formula & symmetry & method & atomic volume [Å³ per atom] & lab value \\
\hline
Y2Zr2N3 & C2/m, no. 12 & r2SCAN & 15.3 & - \\
Ta2MnAl3 & R-3m, no. 166 & r²SCAN+rVV10 & 15.1 & - \\
CaPtAl & Pnma, no. 62 & r2SCAN & 19.9 & volume 19.82 Å³/atom (293 K, diffraction) \\
ZnSnNb2O8 & C2/c, no. 15 & r2SCAN & 11.4 & - \\
MAX-phase Ti2GeC & - & r²SCAN+rVV10 & 13.2 & - \\
ZnVB4C16N16 & P-3m1, no. 164 & r²SCAN+rVV10 & 14.7 & - \\
YZr2N3 & I4/mmm, no. 139 & r2SCAN & 12.8 & - \\
Hf4BN2 & R-3m, no. 166 & r2SCAN & 14.0 & - \\
Y2TiN & Immm & r²SCAN+rVV10 & 20.9 & - \\
Y2O2Te & I4/mmm, no. 139 & r²SCAN+rVV10 & 18.9 & - \\
CuSb & P63/mmc, no. 194 & r2SCAN & 19.3 & - \\
Zr3TiO8 & I-42m, no. 121 & HSE06 & 11.0 & - \\